DFT results

| Compound | Symmetry | System | Functional | Remark | Result | experiment |
|---|---|---|---|---|---|---|
| RhIr$_6$ | R$\bar{3}$ | - | r²SCAN | - | density 21.09 g/cm³; energy above competing phases -1 meV/atom; cohesive energy 6.90 eV/atom; states at Fermi level 0.93 per eV per atom | - |
| CdIn$_{10}$SnTe$_{12}$Se$_6$ | P1 | silver in an interstitial position | r2SCAN+rVV10 | may include the filling of a band | binding energy of one added Ag atom 0.01 eV | - |
| KTlInAlTe4 | P4/nbm | - | HSE06 | - | calculated band gap 1.4 eV | - |
| Li3B13N13 | Pm | - | r2SCAN+rVV10 | - | density 2.22 g/cm³; energy above competing phases 21 meV/atom; states at Fermi level 0.04 per eV per atom | - |
| tetragonal rutile SnO$_2$ | - | (100) face | r²SCAN | - | surface energy 1.5 J/m2 | - |
| Ti2BN | Pmma | - | r²SCAN | - | net magnetic moment 0.0 μB/atom | - |
| orthorhombic MnCoGe | - | neutral cobalt monovacancy | r²SCAN | - | change of the net moment by a vacancy -0.46 μB | - |
| alpha-AlF$_3$ | R$\bar{3}$c | - | r²SCAN | - | bulk modulus 47 GPa | bulk modulus = 53.06 GPa (powder, 295 K, diamond-anvil X-ray diffraction) |
| CsAl$_3$Sb$_2$Te$_2$ | I$\bar{4}$m2 | - | HSE06 | - | calculated band gap 1.8 eV | - |
| L21 Fe$_2$NbAl | - | - | r²SCAN | - | formation energy -0.2 eV/atom | - |
| Bi$_2$SnS$_4$ | R$\bar{3}$m | - | HSE06 with spin-orbit coupling | - | excess of the least direct gap over the band gap by HSE06 with spin-orbit coupling 0.19 eV; narrowing of HSE06's band gap by spin-orbit coupling 0.51 eV | - |
| MgIn$_4$Sn$_2$Te$_5$I$_4$ | P3m1 | - | r²SCAN | - | net magnetic moment 0.0 μB/atom | - |
| Ir2Mo3O12 | Pbcn | - | r2SCAN+U | - | net magnetic moment 0.0 μB/atom | - |
| AlTaMoO$_6$ | Cmmm | - | r2SCAN+rVV10 | - | density 7.04 g/cm³; energy above competing phases 66 meV/atom; cohesive energy 6.74 eV/atom | - |
| YAu3 | I4/mmm | (101) surface | r²SCAN | - | surface energy 1.0 J/m2 | - |
| RbFe$_6$Co$_{14}$Ga$_{10}$ | P$\bar{4}$m2 | - | r²SCAN | - | formation energy -0.2 eV/atom | - |